Simulation summary

Calculations on Zn2Pd5Si [Pbam, no. 55] with r²SCAN yield a volume of 14.1 Å³/atom.

With r²SCAN, we obtain for CaLaRhCu [Amm2] a volume of 23.9 Å³/atom.

Calculations on Pt8Y2B [Amm2, no. 38] with r²SCAN yield a volume of 17.1 Å³/atom.

With r²SCAN, we obtain for Sr2PbF8 [Cm] a volume of 13.6 Å³/atom.

With r²SCAN+rVV10, we obtain for YNa2KCl6 [R3, no. 146] a volume of 27.4 Å³/atom.

Calculations on AuBiO3 [Pbcm, no. 57] with r²SCAN yield a volume of 14.8 Å³/atom.

With r²SCAN, we obtain for CoCu [P3m1] a volume of 11.1 Å³/atom.

With r²SCAN+rVV10, we obtain for AgBaP [P2_13, no. 198] a volume of 26.5 Å³/atom. As measured, AgBaP (P63/mmc) has a volume of 25.76 Å³/atom (diffraction).